DFT results

- orthorhombic Ge₂N₂O (Cmc2₁), +1.6% biaxial strain in the (001) plane: GGA-PBEsol atomic volume 14.2 Å3/atom [measured: unstrained Ge2N2O (Cmc21): volume = 13.68 Å³/atom (diffraction)]
- orthorhombic ordered GaP₀.₅Sb₀.₅ (Pmm2): GGA-PBEsol formation energy per atom -0.20 eV atom⁻¹
- rhombohedral Al₂GaO₆Sc (R3): SevenNet-l3i5 (machine-learned potential) lowest optical phonon frequency at Γ (imaginary shown as negative) 179.3 cm-1
- trigonal HfN₃NbTi (P3m1), on the lattice of TiTaNbN3: BLYP average DOS within approximately ±0.2 eV of the Fermi level 0.385 states/eV per atom
- ilmenite-type CdO₃Sn, +3% uniaxial strain along [0001], other dimensions held: PET-OMat-S (machine-learned potential) energy relative to the unstrained structure 5.927 meV/atom, uniaxial stress (+ tensile, − compressive) 4.590 GPa
- tetragonal Ag₂HgI₄ (I4̄), +1.2% biaxial strain in the (001) plane: GGA-PBE calculated electronic band gap 1.20 eV [measured: Ag2HgI4 (I-4): band gap = 2.45 eV (nanostructure, diffuse reflectance)]
- Ta4Ru2C3N3 (P-62m), -3% biaxial strain in the (10-10) plane: GGA-PBE atomic volume 10.4 Å3/atom
- CuAu-type BiNa: GGA-PBEsol atomic volume 27.8 Å3/atom